## monoclinic SnNa2O3 (C2/m)
HSE06 hybrid DFT results
theoretical E_gap: 4.39 eV
observed: SnNa2O3 (C2/c): band gap 4.2 eV (powder, diffuse reflectance at room temperature)

## rhombohedral ordered Mg0.5Cd0.5Po (R3m)
HSE06 hybrid DFT results
theoretical E_gap: 0.88 eV